First-principles data

compound & symmetry & system & method & remark & result & experiment \\
\hline
orthorhombic C$_{2}$N$_{2}$S$_{3}$ & Pnma & lattice parameters set to C$_{2}$N$_{2}$Se$_{3}$ values & HSE06+D3(BJ) & - & lowest optical phonon frequency at Γ (imaginary shown as negative) 28.80 cm^-1 & - \\
tetragonal HgRu$_{2}$Sc$_{8}$Zn & I4/mmm & - & PET-OMat-S (machine-learned potential) & - & volume per atom 21 Å^3/atom & - \\
HfZr3Ni2Ge2Si2 & Cm & -4.5% biaxial strain in the (010) plane & r²SCAN & - & longest Hf bond length in the first coordination shell 2.970 angstrom; ε$_{⊥}$ (normal to the (010) plane) 4.209 % & - \\
orthorhombic NiRu$_{7}$Si$_{6}$V$_{2}$ & Fmm2 & (001)-plane biaxial strain: -0.75% & r²SCAN & - & unit-cell edge length a 8.158 angstrom; unit-cell parameter b 8.168 angstrom; lattice constant c 11.88 angstrom; crystal density 8.695 g/cc; average nearest-neighbor distance ⟨d$_{NN}$⟩ 2.426 angstrom; minimum distance from V to its nearest neighbors 2.474 angstrom & - \\
tetragonal Pb$_{2}$SSe & P4/mmm & +1.5% biaxial strain in (001), no Poisson relaxation & TPSS & - & ΔE vs. the undeformed cell 5.452 meV per atom; half-trace of the in-plane stress tensor (compression negative) 1.995 GPa & - \\
triclinic C$_{10}$H$_{7}$F$_{2}$N$_{3}$O & P-1 & under 2 GPa pressure & HSE06+D3 & - & longest N bond length in the first coordination shell 1.431 angstrom; relative volume change -10.37 % & - \\
tetragonal IrNb & P4/mmm & +2% uniaxial deformation along [001] & MN12-L & - & DOS near E$_{F}$ (about ±0.2 eV) 0.826 states/eV per atom; mean magnitude of the group velocity on the Fermi surface 6.378 10⁵ m/s & - \\
Au2InBi2 & P63/mmc & at 8 GPa & GGA-PBEsol & - & volume per atom 24 Å^3/atom & - \\
monoclinic Al$_{5}$CrTi$_{6}$ & P2/m & - & MACE-MPA-0 (machine-learned potential) & - & G$_{VRH}$ 55.13 GPa; modulus of elasticity (Hill average) 144.4 GPa; VRH Poisson's ratio 0.309; v$_{L}$ (polycrystal) 6.958 km/s; speed of sound (shear waves, polycrystal) 3.655 km/s; elastic-constant Debye temperature T$_{D}$ 484.0 K & - \\
tetragonal AlCdInSe$_{4}$ & I-4 & - & SevenNet-0 (machine-learned potential) & - & lowest optical phonon frequency at Γ (imaginary shown as negative) 53.36 cm^-1 & - \\
orthorhombic Fe$_{3}$MnP$_{4}$ & Pmm2 & - & GGA-PBEsol & - & DOS near E$_{F}$ (about ±0.2 eV) 0.819 states/eV per atom & - \\
tetragonal Ag$_{3}$F$_{7}$Zn$_{2}$ & I4/mmm & under 16 GPa pressure & optB88-vdW & - & m$_{h}$* (harmonic average over directions) 3.550 m0 & - \\
CsKO2 & C2/c & - & sX-LDA & - & computed band gap 3.2 eV & - \\
tetragonal AlNi$_{4}$Si$_{3}$Y$_{2}$ & P-4m2 & - & BEEF-vdW & - & E$_{form}$ -0.8 eV atom⁻¹ & - \\
SrInAlS4 & P4/nbm & - & GW (G₀W₀@r2SCAN) & - & computed band gap 3.9 eV & - \\
Sc2MnCuSn4 & Amm2 & - & LDA & - & DOS near E$_{F}$ (about ±0.2 eV) 0.573 states/eV per atom; spin polarization near the Fermi level -0.16 %; maximum local spin moment 2.326 μB & - \\
tetragonal AgAu$_{4}$Sn$_{3}$Sr$_{2}$ & P-4m2 & - & PBEsol+SOC & - & DOS near E$_{F}$ (about ±0.2 eV) 0.363 states/eV per atom & - \\
rhombohedral Hg$_{2}$Mg$_{3}$Se$_{5}$ & R3m & - & GGA-PBEsol & - & volume per atom 27 Å^3/atom & - \\
monoclinic C$_{4}$H$_{3}$N$_{3}$ & Pc & - & HSE06+D3 & - & volume per atom 11 Å^3/atom & volume = 10.74 Å³/atom (158 K, diffraction) \\
monoclinic As$_{2}$Au$_{2}$SSe & Pc & - & r2SCAN+D3(BJ) & - & computed band gap 0.5 eV & - \\
tetragonal carbon disulfide (CS$_{2}$) & P4$_{2}$/mnm & (001)-plane biaxial strain: +2.25% & HSE06+BSE & - & ground-state direct-exciton binding energy 2.850 eV; first bright exciton energy E$_{X}$ 3.340 eV & - \\
tetragonal Ge$_{2}$SiSnTe$_{8}$ & P-4 & - & MACE-MPA-0 (machine-learned potential) & - & incompressibility 14 GPa & - \\
orthorhombic nickel tantalate (NiTa$_{2}$O$_{6}$) & Cmmm & - & MACE-MPA-0 (machine-learned potential) & not the ground state & elastic-constant Debye temperature T$_{D}$ 477.2 K & - \\
triclinic AgInP$_{2}$S$_{5}$Se & P1 & - & TASK & - & electron band mass 0.48 m0 & - \\
monoclinic BaCu$_{2}$InSSe$_{3}$ & Cm & - & HSE & - & computed band gap 0.0 eV & - \\
cubic O$_{7}$Sc$_{2}$Zr$_{2}$ & Fd-3m & - & r²SCAN & - & electron band mass 0.71 m0 & - \\
hexagonal Ga$_{2}$O$_{6}$SnZn & P-6m2 & - & r2SCAN+D3(BJ) & - & crystal density 6.095 g/cc; average nearest-neighbor distance ⟨d$_{NN}$⟩ 1.968 angstrom; unit-cell edge length a 3.329 angstrom; lattice constant c 11.91 angstrom; average Sn-site bond length (5 nearest neighbors) 1.950 angstrom & - \\
hexagonal Ag$_{2}$BaGe$_{3}$ & P6/mmm & - & SevenNet-l3i5 (machine-learned potential) & - & single-crystal elastic constant C44 1.93 GPa; VRH Poisson's ratio 0.461; v$_{L}$ (polycrystal) 3.037 km/s; speed of sound (shear waves, polycrystal) 0.819 km/s; elastic-constant Debye temperature T$_{D}$ 98.07 K & - \\
orthorhombic AsGe$_{2}$Mg$_{2}$P$_{3}$ & Amm2 & P1 configuration, 50% heteroatomic pairs & GGA-PBEsol & - & volume per atom 23 Å^3/atom & - \\
monoclinic Al$_{4}$CaPd$_{2}$Si$_{2}$Sr & C2 & - & HSE & - & E$_{form}$ -0.6 eV atom⁻¹ & - \\
U3O8 & Cmmm & +0.75% biaxial strain in the (010) plane & HISS & - & net magnetization 0.2 μ_B/atom & - \\
In2TeSe & Fmmm & -2.25% biaxial strain in the (010) plane & SCAN+rVV10 & - & volume per atom 29 Å^3/atom & - \\